Calculated properties

BaSrZr₂O₆ (No. 65) by vdW-DF-cx → calculated lowest direct bandgap 3.309 eV
Sn9Si3O16 (C222) by PET-MAD-S 1.6 (machine-learned potential) → average volume per atom 14 Å³ per atom
GeSiO₄ (No. 65), sheared by +1.5% between the [010] and [100] axes by rigid-ion Morse (force field) → strain energy per atom 0.916 meV per atom, shearing stress 2.181 GPa
AlN, nanosheet by HSE06@PBE → calculated lowest direct bandgap 4.882 eV
hexagonal GaN by MACE-MPA-0 (machine-learned potential) (remark: without LO-TO splitting) → maximum zone-center phonon frequency (no LO-TO splitting) 652 cm⁻¹; vs measured: highest zone-centre phonon 692 cm⁻¹ (300 K, inelastic x-ray scattering)
gupeiite (Fe₃Si) by LDA → net magnetic moment μ 1.2 μB per atom; vs measured: saturation moment per atom 1.2 μB (saturation magnetization)
ScTl₂GaSe₄ (No. 10) by PET-OMat-S (machine-learned potential) → incompressibility 42 GPa
CaF₂ (No. 225) by PET-OMat-S+D3(BJ) (machine-learned potential) → average volume per atom 14 Å³ per atom; vs measured: volume 13.59 Å³/atom (diffraction)
ZrSnTe (No. 129) by r²SCAN → average volume per atom 25 Å³ per atom
Al2NP (P3m1), -0.75% biaxial strain in the (10-10) plane by r²SCAN → average volume per atom 15 Å³ per atom
GaAlAsSb (No. 156) by SCAN (remark: without LO-TO splitting) → maximum zone-center phonon frequency (no LO-TO splitting) 362 cm⁻¹
CaHCl (P63/mmc) by RPBE → average volume per atom 19 Å³ per atom; vs measured: CaHCl (P4/nmm): volume 16.96 Å³/atom (diffraction)